First-principles data

- BaZnOSe (Cmcm), 300 K: DFT-r2SCAN lattice thermal conductivity within one 100 nm grain (a) 1.7 W/(m K), lattice thermal conductivity within one 100 nm grain (b) 1.1 W/(m K), lattice thermal conductivity within one 100 nm grain (c) 2.5 W/(m K)
- BiCuP₂Se₆ (R3̄): r²SCAN+rVV10 calculated least direct gap 1.60 eV, calculated band gap with spin-orbit coupling 1.21 eV; vs measured: BiCuP2Se6 (P-31c): band gap 1.2 eV (powder, 295 K, diffuse reflectance)